First-principles data

Within HSE, a neutral vacancy on the F sublattice (next to 6 F and 3 Y) in YF3 in #165 (simulation box of 24 atoms) is found to have a calculated largest gap near EF of 6.560 eV, a calculated energy gap between occupied and unoccupied states of 1.786 eV, a M_tot per cell of 1 μ_B and a highest spin moment of any atom of 0.087 μ_B.
Pt4Cu3 in #139 was studied in TM, where its electronic DOS in a window of about ±0.2 eV centered on the Fermi energy equals 1.031 states/eV per atom.
Within r2SCAN+SOC, Cu4Sn3Bi in #25 is found to have an electronic DOS in a window of about ±0.4 eV centered on the Fermi energy of 0.351 states/eV per atom.
Within HSE, a (10-10) slab of Fe3Al (thickness ≈ 9 Å, indexed as {10-10} in the underlying hexagonal cell, Ru substituted for the outermost Fe) is found to have a calculated bandgap energy of 0.00 eV.
Within r2SCAN+rVV10, a two-dimensional (2D) nanosheet of PbO in #62 (2L) is found to have an electron affinity of 2.46 eV.
Within GGA-PBEsol, the (100) LaAuGaAl2 surface in #44 (8.6 Å thick film) is found to have a WF of 4.07 eV.
Within HSE, Y5Ru2Au in #69 is found to have an electronic DOS in a window of about ±0.4 eV centered on the Fermi energy of 0.649 states/eV per atom.
Cs2NaVCl6 in #225 was studied in r²SCAN, where its unit-cell edge length a equals 10.34 Å. When Cs2NaVCl6 (Fm-3m) is measured, a = 10.35 Å.